Calculations on CaAu$_2$In (#194) with r²SCAN yield a calculated band gap of 0.00 eV.

With HSE, we obtain for Sr$_4$Zr$_3$O$_{10}$ (#61) a calculated band gap of 5.33 eV.

Calculations on MgTiN2 (R-3m) with r2SCANh yield a calculated band gap of 1.25 eV.

With r²SCAN, we obtain for ScCu$_4$In (#216) a calculated band gap of 0.00 eV.

With r²SCAN, we obtain for In$_2$TeS$_4$ (#87) a calculated band gap of 1.86 eV.

With HSE, we obtain for Ba$_3$PbCl$_4$F$_4$ (#99) a calculated band gap of 6.17 eV.

Calculations on CaSb4Te7 (P-3m1) with HSE06+D3 (remark: without spin-orbit coupling) yield a calculated band gap of 0.45 eV.

Calculations on Cu$_2$ZnSiSeS$_3$ (#8) with r2SCAN+rVV10 yield a calculated band gap of 1.46 eV.

With r²SCAN, we obtain for LiCa$_3$Ni (#62) a calculated band gap of 0.00 eV.

With HSEsol, we obtain for Y3InO6 (Ia-3) a calculated band gap of 4.01 eV. Experimentally, Y1.5In0.5O3 (alloy, Ia-3) has a band gap of 4.7 eV (film, UV-vis transmission).

Calculations on LaNi$_4$Au$_8$ (#139) with r²SCAN yield a calculated band gap of 0.00 eV.

Calculations on Gd$_3$Sc$_2$Ga$_3$O$_{12}$ (#230) with HSE yield a calculated band gap of 5.36 eV. Experiment gives it a band gap of 6.4 eV (garnet, 298 K).

With HSE, we obtain for PbAl$_4$O$_8$ (#12) a calculated band gap of 3.94 eV.

Calculations on Hg$_2$Zn$_2$Te$_3$Se (#5) with r2SCAN+rVV10 yield a calculated band gap of 0.47 eV.

With HSE, we obtain for BaZn$_2$O$_3$ (#71) a calculated band gap of 3.16 eV.

With HSE, we obtain for BaCeO3 (Pnma) a calculated band gap of 4.13 eV. When it is measured, the optical gap is 4.1 eV (at an unstated temperature, by optical absorption spectroscopy).